First-principles data

rev-vdW-DF2 predicts that Mo4SeTe7 [P3m1] ((0001) in-plane biaxial strain of +0.5%) has a calculated min. direct gap of 0.612 eV.

r2SCAN predicts that GaAlN2 [P3m1] has a calculated min. direct gap of 3.266 eV.

HSE06@PBE gives Cd2Zr2P3Cl3 [C2/m] a calculated min. direct gap of 1.629 eV.

PBE+D3 gives K2Sb2Al2O7 [P-3m1] (+1.2% shear strain between [1-100] and [0001]) a calculated min. direct gap of 3.610 eV.

PBEsol predicts that YCu3Se3 [R-3] has a calculated min. direct gap of 0.947 eV. As measured, YCu3Se3 (trigonal, P-3) has a band gap of 0.88 eV (thermal gap from conductivity).

PBE gives Sc2Ge2Te5 [P-3m1] (+3% biaxial strain in the (0001) plane) a calculated min. direct gap of 0.702 eV.

r2SCAN predicts that Zn2SSe [R3m] has a calculated min. direct gap of 2.095 eV.

GW (G0W0@PBEsol) gives Sc3InN4 [Cmmm] a calculated min. direct gap of 1.770 eV.

HSE06@PBE predicts that Hf3SiO8 [Immm] has a calculated min. direct gap of 4.610 eV.

HSE03 predicts that low cristobalite (silicon dioxide) ((001) plane strained biaxially by +1.5%, remaining dimensions unchanged) has a calculated min. direct gap of 7.019 eV. As measured, unstrained SiO2 (P42/mnm) has an optical gap of 8.75 eV (single crystal, 290 K, optical absorption threshold).

RPBE predicts that MgZn2Se3 [Imm2] (+4.5% strain along [001], no Poisson relaxation) has a calculated min. direct gap of 1.385 eV.

PBE predicts that YSc2In3N6 [Cm] ((001) in-plane biaxial strain of -1.2%) has a calculated min. direct gap of 1.551 eV.

PBEsol predicts that Y2Sc2AlN5 [C2/m] has a calculated min. direct gap of 0.889 eV.

rev-vdW-DF2 gives WMoSe2Te2 [P-6m2] ((0001) in-plane biaxial strain of -2.4%) a calculated min. direct gap of 0.740 eV.

PBE0@PBE predicts that Zn3N2O8 [P2_1/c] has a calculated min. direct gap of 6.351 eV.

rSCAN gives GeSi5 [P3m1] ((0001) in-plane biaxial strain of +1%) a calculated min. direct gap of 0.831 eV.

LDA (VWN) predicts that Sb2Se2Te [R-3m] ((0001) in-plane biaxial strain of +2%) (remark: doubtful: the gap is so narrow that the bands may be crossed or inverted) has a calculated min. direct gap of 0.028 eV.

PBE gives HfTiZr2S8 [C222] (+1.5% biaxial strain in the (100) plane) a calculated min. direct gap of 0.223 eV.

HSE06@PBE gives MgCdSn2O6 [R3] ((0001) in-plane biaxial strain of -2%) a calculated min. direct gap of 3.360 eV.

HSE06@PBE predicts that a sheet of BiGaS3 has a calculated min. direct gap of 2.662 eV.

HSE06@PBE gives Ga3AlN4 [P-43m] (+0.5% uniaxial strain parallel to [111]) a calculated min. direct gap of 3.609 eV. In experiments on Ga3AlN4 (alloy, P63mc), the band gap is 3.95 eV (film, 106 nm, 300 K, spectroscopic ellipsometry).

PBE predicts that Pb2Hg2S3Se [P3m1] has a calculated min. direct gap of 0.347 eV.

PBE0@PBE predicts that Y2CdS4 thiospinel (at 1 GPa) has a calculated min. direct gap of 2.823 eV.

PBEsol0 gives AlInGa2S6 [R3] a calculated min. direct gap of 2.999 eV.